Computed values

When RhCo11 (Pmm2) is calculated with DFT (PBEsol), the average DOS within approximately ±0.4 eV of the Fermi level is 1.061 states/eV per atom, the spin polarization P close to the Fermi level is -36.02 % and the maximum site-projected spin moment is 1.666 μB.
When Sr2HfRuO6 (P4/mbm) ((001) biaxial strain, ε = +2%) is calculated with DFT (PBE), the average DOS within approximately ±0.4 eV of the Fermi level is 0.433 states/eV per atom.
We ran PBE+D3(BJ) on TaNbSSe3 (P3m1) (+1.5% biaxial strain in the (0001) plane) (remark: doubtful) and found that its average DOS within approximately ±0.4 eV of the Fermi level is 0.688 states/eV per atom.
We ran AM05 on MnCoNi2 (Pmmm) and found that its average DOS within approximately ±0.4 eV of the Fermi level is 1.291 states/eV per atom and its maximum site-projected spin moment is 2.826 μB.
We ran DFT (PBEsol) on Mn3FePt12 (P4/mmm) and found that its average DOS within approximately ±0.4 eV of the Fermi level is 0.814 states/eV per atom, its spin polarization P close to the Fermi level is 14.07 % and its maximum site-projected spin moment is 3.610 μB.
When MnP (Pnma) (with the lattice vectors of MnAs) is calculated with revPBE (remark: doubtful), the average DOS within approximately ±0.4 eV of the Fermi level is 0.555 states/eV per atom, the spin polarization P close to the Fermi level is 1.62 % and the maximum site-projected spin moment is 3.537 μB. In experiments on unstrained MnP (Pnma), the ordered moment is 1.29 μB (for Mn).
We ran LAK on Ta2WMoSe8 (P3m1) (+1.5% uniaxial strain along [11-20]) and found that its average DOS within approximately ±0.4 eV of the Fermi level is 0.320 states/eV per atom.
We ran DFT-LDA on VCrMo4N6 (P3m1) and found that its average DOS within approximately ±0.4 eV of the Fermi level is 0.559 states/eV per atom.
When ordered Hf1.5Zr0.5TaN3 (C2) (-1.2% [001] uniaxial strain) is calculated with DFT (PBE), the average DOS within approximately ±0.4 eV of the Fermi level is 0.336 states/eV per atom, the E(ε) − E(0) is 2.026 meV per atom and the uniaxial stress (tension positive) is -4.761 GPa.
We ran DFT-LDA on VSnTe4 (P2/m) and found that its average DOS within approximately ±0.4 eV of the Fermi level is 0.689 states/eV per atom and its maximum site-projected spin moment is 0.688 μB.
When RuPtIr4Si6 (I-42m) (with the lattice vectors of RuPtNi4Si6) is calculated with r2SCAN meta-GGA, the average DOS within approximately ±0.4 eV of the Fermi level is 0.449 states/eV per atom.
When Mn3GaN (P4/mmm) ((001) biaxial strain, ε = +3%) is calculated with DFT (PBE) (remark: not the ground state; doubtful: the cells may be in different spin or electronic states, so their differences needn't come from the stated change), the average DOS within approximately ±0.4 eV of the Fermi level is 0.901 states/eV per atom and the maximum site-projected spin moment is 2.154 μB. Measurements on unstrained Mn3GaN (cubic, Pm-3m) find an ordered moment of 2.34 μB (for Mn, 4.2 K).
When ordered W0.5Mo0.5PI (Pmc21) (+1% [001] uniaxial strain) is calculated with rev-vdW-DF2, the average DOS within approximately ±0.4 eV of the Fermi level is 0.610 states/eV per atom, the E(ε) − E(0) is 0.773 meV per atom and the uniaxial stress (tension positive) is 1.093 GPa.
When Mo3SnSe8 (Pmm2) is calculated with GFN1-xTB (tight binding) (remark: doubtful: it relaxed to a cell whose proportions differ from the given one's by over 8%), the average DOS within approximately ±0.4 eV of the Fermi level is 0.309 states/eV per atom.
When LuBi2 (Cmce) is calculated with PW91, the average DOS within approximately ±0.4 eV of the Fermi level is 0.448 states/eV per atom.
We ran DFT (PBEsol) on Pt6CoNiSi8 (Cm) ((001) biaxial strain, ε = +2%) and found that its average DOS within approximately ±0.4 eV of the Fermi level is 0.279 states/eV per atom, its E(ε) − E(0) is 10.41 meV per atom and its average in-plane stress (σxx + σyy)/2 (tensile > 0) is 5.832 GPa.
When Ba4HfSnNb2O12 (P4/mmm) is calculated with DFT (PBEsol) (remark: doubtful), the average DOS within approximately ±0.4 eV of the Fermi level is 0.234 states/eV per atom.
When SnPt3SSe7 (P3m1) ((0001) biaxial strain, ε = +1.6%) is calculated with r²SCAN+rVV10, the average DOS within approximately ±0.4 eV of the Fermi level is 0.180 states/eV per atom.
We ran DFT-LDA on ReW2O9 (P-3m1) (-3% uniaxial strain along [11-20]) and found that its average DOS within approximately ±0.4 eV of the Fermi level is 0.136 states/eV per atom, its E(ε) − E(0) is 8.787 meV per atom and its uniaxial stress (tension positive) is -6.713 GPa.
When HfW3Si8 (Cmmm) is calculated with DFT (PBE) (remark: doubtful: the k-mesh, or the interpolation on it, may be too coarse), the average DOS within approximately ±0.4 eV of the Fermi level is 0.227 states/eV per atom.
We ran DFT (PBEsol) on C36 TiCo2 (under uniaxial strain of +2% in the [0001] direction, other dimensions fixed) and found that its average DOS within approximately ±0.4 eV of the Fermi level is 1.417 states/eV per atom, its spin polarization P close to the Fermi level is -12.32 %, its maximum site-projected spin moment is 0.485 μB, its E(ε) − E(0) is 5.573 meV per atom and its uniaxial stress (tension positive) is 7.339 GPa.
When Nb4CN3 (P-6m2) is calculated with DFT (PBEsol), the average DOS within approximately ±0.4 eV of the Fermi level is 0.356 states/eV per atom and the ΔE vs. Fmm2 order is 1.389 meV per atom.
When Ni5Cu3In4 (P3m1) (-2% [0001] uniaxial strain) is calculated with DFT (PBEsol), the average DOS within approximately ±0.4 eV of the Fermi level is 0.533 states/eV per atom, the E(ε) − E(0) is 3.892 meV per atom and the uniaxial stress (tension positive) is -4.575 GPa.
We ran DFT (PBE) on one-dimensional long-period superstructure PdCu3 (P4/mmm) (under an applied pressure of 4.5 GPa) and found that its average DOS within approximately ±0.4 eV of the Fermi level is 0.291 states/eV per atom.
When Hf3Nb2S10 (I4/mmm) is calculated with r2SCAN meta-GGA, the average DOS within approximately ±0.4 eV of the Fermi level is 0.647 states/eV per atom.
When Ta6NbC7 (Immm) is calculated with DFT-LDA, the average DOS within approximately ±0.4 eV of the Fermi level is 0.325 states/eV per atom.
When LiMg6MnO8 (P4/mmm) is calculated with DFT (PBE), the average DOS within approximately ±0.4 eV of the Fermi level is 0.037 states/eV per atom and the maximum site-projected spin moment is 3.917 μB.
We ran AM05 on Cu2NiO3 (P42/mmc) (under uniaxial strain of +2.4% in the [110] direction, other dimensions fixed) and found that its average DOS within approximately ±0.4 eV of the Fermi level is 0.637 states/eV per atom.
When TaMo3S7Te (Cm) ((100) biaxial strain, ε = -1%) is calculated with PBE+D3(BJ) (remark: doubtful), the average DOS within approximately ±0.4 eV of the Fermi level is 0.271 states/eV per atom.
When TaMo2N3 (P-6m2) (+2% [0001] uniaxial strain) is calculated with DFT (PBE), the average DOS within approximately ±0.4 eV of the Fermi level is 0.411 states/eV per atom.
We ran DFT-LDA on GeGa4Te7 (P-3m1) and found that its average DOS within approximately ±0.4 eV of the Fermi level is 0.430 states/eV per atom.
When VW2MoS8 (P3m1) (with the lattice vectors of TaW2MoS8) is calculated with DFT (PBE), the average DOS within approximately ±0.4 eV of the Fermi level is 0.139 states/eV per atom, the spin polarization P close to the Fermi level is -28.27 % and the maximum site-projected spin moment is 1.021 μB.